Simulation summary

According to r²SCAN+rVV10, tetragonal SrMn4As2Te2 in I4/mmm has a theoretical lowest direct bandgap of 1.05 eV.
According to HSE06, orthorhombic BaCuScTeS2 in Cmcm has a theoretical lowest direct bandgap of 1.04 eV.
According to HSE06, orthorhombic RbLi2TaO4 in Ama2 has a theoretical lowest direct bandgap of 5.86 eV.
According to HSE06, monoclinic Na2CO2(C2O4) in C2/m has a theoretical lowest direct bandgap of 5.11 eV and a crystal density of 1.71 g/cm3.
Experimentally, MnO2 (P42/mnm) has a band gap of 0.26 eV (powder). According to r2SCAN, gamma-MnO2 in C2/m has a theoretical lowest direct bandgap of 1.03 eV.
At the r²SCAN+U level, NiCr2TcO6 in R3 shows a theoretical lowest direct bandgap of 2.13 eV.
According to HSE06, rhombohedral Ba3Cr2O8 in R-3m has a theoretical lowest direct bandgap of 1.98 eV.
According to HSE06, tetragonal Rb2Tl8S5 in I422 has a theoretical lowest direct bandgap of 0.73 eV.